## NaGdAu14Se16 (C2/m)
r2SCAN+rVV10 results
energy of formation: -0.28 eV per atom

## tetragonal YPO4
DFT (r2SCAN) results
bulk modulus: 149 GPa
experiment: bulk modulus 149 GPa (zircon, 300 K, synchrotron powder XRD)

## MoS2 (P-62c)
rev-vdW-DF2 results
volume: 18.7 Å³ per atom
experiment: MoS2 (R3m): volume 17.68 Å³/atom (diffraction)

## NaTbMgZr2B5 (R-3m)
r2SCAN+rVV10 results
volume: 14.6 Å³ per atom

## Be4SeS3 (P-43m)
r2SCAN+rVV10 results
calculated band gap: 3.04 eV

## 3R-NbS2 (R3m), scheme: MBD-FI, parts: layers
HSE06+TS results
exfoliation energy in HSE06+TS: 37.8 meV/Å²

## CoNi2 (P-3m1), (0001) surface plane, slab: large
DFT (r2SCAN) results
adsorption energy of H2O by r2SCAN: -0.37 eV

## CsTlTe2 (C2/c)
r2SCAN+rVV10 results
shear modulus: 4 GPa
Young's modulus: 12 GPa

## Hf5Tl2B8 (R-3m)
DFT (r2SCAN) results
volume: 12.6 Å³ per atom

## Li3SbO4 (P2/c)
DFT (r2SCAN) results
net moment: 0.00 μB per atom

## PdAsS (P213)
DFT (r2SCAN) results
energy of the cheapest swap of two unlike atoms: 2.60 eV

## TaV4S8 (Cm)
DFT (r2SCAN) results
energy of formation: -1.18 eV per atom

## CoPtHg8 (Pm-3m)
DFT (r2SCAN) results
energy of formation: 0.00 eV per atom

## CoTi7N8 (Fm-3m)
DFT (r2SCAN) results
shear modulus: 189 GPa
Young's modulus: 464 GPa

## LiLa7Ni8O16(O2)8 (P1)
r2SCAN+U results
energy of formation: -1.72 eV per atom

## CuAl3O6 (Pna21), neutral V_O
DFT (r2SCAN) results
change of the net moment by a vacancy: 2 μB